Calculated properties

* Mn₂Fe₂Co₁₀NiPd (No. 139), biaxially strained by +2% in the (001) plane: PBEsol volume per atom 11.0 Å^3/atom
* ScHfCo₂ (No. 123), P4/mmm chemical order, 67% hetero-pairs: PET-OMat-S (machine-learned potential) GH 60.11 GPa, Young's modulus (Voigt–Reuss–Hill average) 155.9 GPa, maximum zone-centre vibrational frequency of the computational cell 273.2 1/cm, E − E(Fm3̄m ordering) -3.317 meV/atom, Poisson's ratio (Voigt–Reuss–Hill average) 0.297, vL (polycrystal) 4.774 km s⁻¹
* Ge3S4Se2 (P-3m1): HSE06 calculated energy band gap 0.39 eV
* trigonal BaSi₂ (No. 164): PBEsol volume per atom 24.7 Å^3/atom [observed: volume 25.20 Å³/atom (diffraction)]
* H₂MnO₂, 2D sheet, ε_biax = +1% in plane: PW91 lowest optical phonon frequency at Γ (imaginary shown as negative) 213.7 1/cm
* SnSi₄C₅ (No. 156): rSCAN hole effective mass (harmonic mean over directions) 0.593 m_e
* HgSO₄ (No. 216): HSE06 calculated minimum direct energy gap 3.576 eV
* TiNbAl₂ (No. 47): PET-OMat-S (machine-learned potential) (remark: without LO-TO splitting) highest-frequency Γ mode without LO–TO splitting 310 1/cm
* CoCu₂Sn (No. 123): PBE mass density 9.186 g/cm³, mean nearest-neighbor separation 2.635 angstrom, a-axis length 3.727 angstrom, c-axis length 3.966 angstrom, avg. NN distance at the Sn site (14 neighbors) 2.840 angstrom
* Cu₂MnSnTe₄ (No. 121): MACE-MPA-0 (machine-learned potential) volume per atom 30.1 Å^3/atom
* hexagonal CsMgCl3 (P63/mmc), +1.5% uniaxial strain along [0001]: WC hole effective mass (harmonic mean over directions) 2.361 m_e
* ZrTiN2 (P4/mmm): WC N(E) within ~0.2 eV of EF 0.405 states/eV per atom, average vF 7.493 10⁵ m/s
* rock-salt BaSe (Fm-3m), at 0.5 GPa: PBEsol m.p. 2190 K [observed: BaSe (Fm-3m) at ambient pressure: melting point 2053 K]
* B2 RuAl (No. 221), -1.6% axial strain in the [001] direction: PBEsol lowest optical phonon frequency at Γ (imaginary shown as negative) 323.3 1/cm
* TiV₃O₈ (No. 8): r²SCAN calculated energy band gap 0.00 eV
* Ge₃Si₃N₈ (No. 44), biaxially strained by +3% in the (001) plane, cell otherwise fixed: PET-OMat-S+D3(BJ) (machine-learned potential) total energy per atom referenced to zero strain 29.70 meV/atom, avg. in-plane stress (+ = tension) 15.83 GPa